First-principles data

According to PET-OMat-S (machine-learned potential), Pb6S3SeTe2 in P2/m has a VRH shear modulus G of 23.23 GPa, a Hill Young's modulus EH of 59.67 GPa, a Poisson's ratio (Hill) of 0.284, an aggregate compressional wave velocity VP of 3.178 km s⁻¹, a speed of sound (shear waves, polycrystal) of 1.745 km s⁻¹ and a Debye temperature derived from elastic moduli of 185.7 K.

At the GFN1-xTB (tight binding) level, Ge₅Si₇ in R3 shows a VRH shear modulus G of 38.88 GPa, a Hill Young's modulus EH of 99.96 GPa, an elastic stiffness c11 of 136.9 GPa and an elastic stiffness c12 of 52.36 GPa.

At the PBEsol level, Ge4Te3S in Pm-3m shows a VRH shear modulus G of 45.90 GPa, a Hill Young's modulus EH of 109.6 GPa, a maximum phonon frequency at Γ (simulation cell) of 117.1 cm^-1, a Poisson's ratio (Hill) of 0.194, an aggregate compressional wave velocity VP of 4.463 km s⁻¹ and a speed of sound (shear waves, polycrystal) of 2.749 km s⁻¹.

According to PBE, SnSi₇ in P-43m has a VRH shear modulus G of 53.41 GPa, a Hill Young's modulus EH of 130.6 GPa and a ΔE_mix vs. Fd-3m Si and Fd-3m Sn of 80.74 meV per atom.

According to MACE-MPA-0+D3(BJ) (machine-learned potential), ZnInAlO4 in Imma has a VRH shear modulus G of 74.64 GPa and a Hill Young's modulus EH of 195.1 GPa.

According to PET-MAD-S 1.6 (machine-learned potential), PbSi₅Ge₃C₃ in Cm has a VRH shear modulus G of 60.52 GPa, a Hill Young's modulus EH of 151.8 GPa, a maximum phonon frequency at Γ (simulation cell) of 772.0 cm^-1, an excess enthalpy over a mechanical mixture of Cm PbSi₅Ge₆ and Cm PbSi₅C₆ of 277.7 meV per atom, a Poisson's ratio (Hill) of 0.254 and an aggregate compressional wave velocity VP of 6.058 km s⁻¹.

At the MACE-MPA-0 (machine-learned potential) level, K₄Zn₃CdO₆ in P1 shows a VRH shear modulus G of 24.27 GPa, a Hill Young's modulus EH of 63.92 GPa, a maximum phonon frequency at Γ (simulation cell) of 541.7 cm^-1, an excess enthalpy over a mechanical mixture of P21/c K₂Cd₂O₃ and P21/c K₂Zn₂O₃ of 2.579 meV per atom, a Poisson's ratio (Hill) of 0.317 and an aggregate compressional wave velocity VP of 4.752 km s⁻¹.

At the SevenNet-0 (machine-learned potential) level, Li₂GaAlO₄ in C2/m shows a VRH shear modulus G of 69.73 GPa, a Hill Young's modulus EH of 176.7 GPa, a Poisson's ratio (Hill) of 0.267, an aggregate compressional wave velocity VP of 7.275 km s⁻¹, a speed of sound (shear waves, polycrystal) of 4.102 km s⁻¹ and a Debye temperature derived from elastic moduli of 659.4 K.

According to MACE-MPA-0+D3(BJ) (machine-learned potential), Mo₃SSe₃Te₂ in Cm has a VRH shear modulus G of 22.59 GPa, a Hill Young's modulus EH of 58.95 GPa and a Poisson's ratio (Hill) of 0.305.

At the PET-MAD-S 1.6 (machine-learned potential) level, Al₅PAs₄ in Imm2 shows a VRH shear modulus G of 41.35 GPa, a Hill Young's modulus EH of 103.6 GPa, a Poisson's ratio (Hill) of 0.253, a theoretical Vickers hardness (Hv, empirical model) of 6.243 GPa, an aggregate compressional wave velocity VP of 6.023 km s⁻¹ and a speed of sound (shear waves, polycrystal) of 3.463 km s⁻¹.

According to PBEsol, Sn₅Si₃ in P-43m has a VRH shear modulus G of 32.24 GPa, a Hill Young's modulus EH of 80.93 GPa, a maximum phonon frequency at Γ (simulation cell) of 326.0 cm^-1 and a ΔE_mix vs. Fd-3m Si and Fd-3m Sn of 133.2 meV per atom.

According to MACE-MPA-0 (machine-learned potential), MgHfZrO5 in Amm2 has a VRH shear modulus G of 57.32 GPa, a Hill Young's modulus EH of 149.8 GPa, a maximum phonon frequency at Γ (simulation cell) of 665.4 cm^-1, a Poisson's ratio (Hill) of 0.307, an aggregate compressional wave velocity VP of 6.052 km s⁻¹ and a speed of sound (shear waves, polycrystal) of 3.194 km s⁻¹.

According to PET-OMAD-S+D3(BJ) (machine-learned potential), Al₃NPAs in P3m1 has a VRH shear modulus G of 37.22 GPa, a Hill Young's modulus EH of 99.09 GPa, an elastic stiffness c11 of 138.1 GPa, an elastic stiffness c12 of 71.78 GPa, an elastic stiffness c13 of 65.08 GPa and an elastic stiffness c33 of 212.5 GPa.

According to PBEsol, TiSnS₄ in Imma has a VRH shear modulus G of 24.22 GPa, a Hill Young's modulus EH of 60.90 GPa, a Poisson's ratio (Hill) of 0.257, an aggregate compressional wave velocity VP of 4.431 km s⁻¹, a speed of sound (shear waves, polycrystal) of 2.534 km s⁻¹ and a Debye temperature derived from elastic moduli of 300.8 K.

According to PBE, Na₄SeSO₈ in F222 has a VRH shear modulus G of 20.46 GPa, a Hill Young's modulus EH of 52.21 GPa, a maximum phonon frequency at Γ (simulation cell) of 1041 cm^-1, an excess enthalpy over a mechanical mixture of Fddd Na₂SO₄ and Fddd Na₂SeO₄ of 3.309 meV per atom, a Poisson's ratio (Hill) of 0.276 and an aggregate compressional wave velocity VP of 4.845 km s⁻¹.

According to PET-OMAD-S (machine-learned potential), zinc-blende SiGe has a VRH shear modulus G of 46.37 GPa, a Hill Young's modulus EH of 115.7 GPa, an elastic stiffness c11 of 120.8 GPa, an elastic stiffness c12 of 54.36 GPa, an elastic stiffness c44 of 57.97 GPa and a Poisson's ratio (Hill) of 0.248.

Experiment gives InP (F-43m) a shear modulus of 34.3 GPa (isotropic average of measured elastic constants), a Young's modulus of 86 GPa, a C11 of 101.1 GPa (298 K), a C12 of 57.6 GPa (cubic ZnS structure), a C44 of 45.6 GPa (zincblende, 300 K) and a Poisson's ratio of 0.36. According to LDA, zinc-blende InP in F-43m has a VRH shear modulus G of 34.10 GPa, a Hill Young's modulus EH of 88.20 GPa, an elastic stiffness c11 of 101.0 GPa, an elastic stiffness c12 of 56.26 GPa, an elastic stiffness c44 of 45.21 GPa and a Poisson's ratio (Hill) of 0.293.

At the MACE-MPA-0+D3(BJ) (machine-learned potential) level, GeSiO₄ in Cmmm shows a VRH shear modulus G of 171.2 GPa, a Hill Young's modulus EH of 420.7 GPa, a Poisson's ratio (Hill) of 0.229, an aggregate compressional wave velocity VP of 9.650 km s⁻¹, a speed of sound (shear waves, polycrystal) of 5.724 km s⁻¹ and a Debye temperature derived from elastic moduli of 916.9 K.

According to PET-MAD-S 1.6 (machine-learned potential), Ga₃AlN₃P in Cm has a VRH shear modulus G of 84.11 GPa, a Hill Young's modulus EH of 213.4 GPa, a Poisson's ratio (Hill) of 0.268, a theoretical Vickers hardness (Hv, empirical model) of 12.70 GPa, an aggregate compressional wave velocity VP of 7.356 km s⁻¹ and a speed of sound (shear waves, polycrystal) of 4.139 km s⁻¹.

At the PET-OMat-S (machine-learned potential) level, MgAs₂O₆ in C2/m shows a VRH shear modulus G of 33.33 GPa, a Hill Young's modulus EH of 83.15 GPa, a maximum phonon frequency at Γ (simulation cell) of 927.2 cm^-1, a Poisson's ratio (Hill) of 0.247, an aggregate compressional wave velocity VP of 5.110 km s⁻¹ and a speed of sound (shear waves, polycrystal) of 2.961 km s⁻¹.

According to SevenNet-0 (machine-learned potential), antiperovskite Ca₃SnO has a VRH shear modulus G of 30.52 GPa, a Hill Young's modulus EH of 76.93 GPa, an elastic stiffness c11 of 87.42 GPa, an elastic stiffness c12 of 36.52 GPa, an elastic stiffness c44 of 34.47 GPa and a Poisson's ratio (Hill) of 0.260.

According to MACE-MPA-0 (machine-learned potential), Na₄Br₃Cl in Pm-3m has a VRH shear modulus G of 12.20 GPa, a Hill Young's modulus EH of 30.40 GPa, an excess enthalpy over a mechanical mixture of Fm-3m NaCl and Fm-3m NaBr of 6.377 meV per atom, a Poisson's ratio (Hill) of 0.246, an aggregate compressional wave velocity VP of 3.557 km s⁻¹ and a speed of sound (shear waves, polycrystal) of 2.064 km s⁻¹.

At the MACE-MPA-0 (machine-learned potential) level, CuNi3Sn2 in Immm shows a VRH shear modulus G of 40.08 GPa, a Hill Young's modulus EH of 108.0 GPa, a Poisson's ratio (Hill) of 0.347, an aggregate compressional wave velocity VP of 4.400 km s⁻¹, a speed of sound (shear waves, polycrystal) of 2.127 km s⁻¹ and a Debye temperature derived from elastic moduli of 289.2 K.

At the PET-OMat-S (machine-learned potential) level, MgCo₃O₄ in C2/m (remark: not the ground state) shows a VRH shear modulus G of 82.39 GPa and a Hill Young's modulus EH of 209.5 GPa.

At the MEAM (force field) level, Mn3Fe3Co2 in P-4m2 shows a VRH shear modulus G of 61.72 GPa, a Hill Young's modulus EH of 165.2 GPa, an elastic stiffness c11 of 285.2 GPa, an elastic stiffness c12 of 70.10 GPa, an elastic stiffness c13 of 155.1 GPa and an elastic stiffness c33 of 199.2 GPa.

At the MACE-MPA-0 (machine-learned potential) level, BaSrAlGa7 in Cm shows a VRH shear modulus G of 25.79 GPa, a Hill Young's modulus EH of 64.99 GPa, a maximum phonon frequency at Γ (simulation cell) of 230.8 cm^-1, an excess enthalpy over a mechanical mixture of C2/m BaSrGa₈ and C2/m BaSrAl₈ of -9.003 meV per atom, a Poisson's ratio (Hill) of 0.260 and an aggregate compressional wave velocity VP of 3.813 km s⁻¹.

At the PET-OMat-S (machine-learned potential) level, Mn2FeGe in Ama2 shows a VRH shear modulus G of 70.62 GPa and a Hill Young's modulus EH of 178.8 GPa.

According to PET-OMat-S (machine-learned potential), GaAl2AsSb2 in P3m1 has a VRH shear modulus G of 31.33 GPa, a Hill Young's modulus EH of 78.18 GPa, an elastic stiffness c11 of 97.81 GPa, an elastic stiffness c12 of 30.93 GPa, an elastic stiffness c13 of 24.94 GPa and an elastic stiffness c33 of 107.8 GPa.

At the MACE-MPA-0 (machine-learned potential) level, EuAg₂Au₃ in P6/mmm shows a VRH shear modulus G of 27.36 GPa, a Hill Young's modulus EH of 73.50 GPa, an elastic stiffness c11 of 110.7 GPa, an elastic stiffness c12 of 56.57 GPa, an elastic stiffness c13 of 58.23 GPa and an elastic stiffness c33 of 141.0 GPa.

In the lab, HgSe (F-43m) shows a shear modulus of 14.8 GPa (isotropic average of measured elastic constants), a C11 of 69 GPa (0 K, 10 MHz ultrasonic pulse-echo), a C12 of 51 GPa (single crystal), a C44 of 22 GPa (single crystal, 298 K) and a Poisson's ratio of 0.361 (isotropic average of measured elastic constants). At the PBE level, zinc-blende HgSe (remark: doubtful) shows a VRH shear modulus G of 11.90 GPa, a Hill Young's modulus EH of 32.66 GPa, an elastic stiffness c11 of 50.18 GPa, an elastic stiffness c12 of 38.73 GPa, an elastic stiffness c44 of 19.33 GPa and a Poisson's ratio (Hill) of 0.372.

At the MACE-MPA-0 (machine-learned potential) level, Sr₄Pt₃AuAs₄ in P6₃/mmc shows a VRH shear modulus G of 33.85 GPa, a Hill Young's modulus EH of 87.67 GPa, an elastic stiffness c11 of 148.6 GPa, an elastic stiffness c12 of 77.86 GPa, an elastic stiffness c13 of 33.41 GPa and an elastic stiffness c33 of 92.08 GPa.

At the PBE level, In4Ga2As5Sb in P3m1 (remark: doubtful) shows a VRH shear modulus G of 21.09 GPa, a Hill Young's modulus EH of 55.31 GPa, an elastic stiffness c11 of 77.03 GPa, an elastic stiffness c12 of 43.46 GPa, an elastic stiffness c13 of 25.31 GPa and an elastic stiffness c33 of 98.40 GPa.